GaAl2N3 (space group I-4m2) by HISS => theoretical band gap 5.16 eV [measured: GaAl2N3 (alloy, P63mc): band gap = 4.87 eV (film, optical transmittance and reflectance)]
Y6C2NTe3(010) slab (space group C2/m), d_slab = 5.6 Å by r2SCAN+SOC => work function 3.24 eV
MgAg2Cu(100) slab (space group I4/mmm), d_slab = 10.0 Å by DFT (PBEsol) => surface energy 1.18 J/m²
PtPd4Cu4(001) slab (space group I4/mmm), d_slab = 5.6 Å by DFT (PBEsol) => density of states within about 0.2 eV of the Fermi level 0.907 states/eV per atom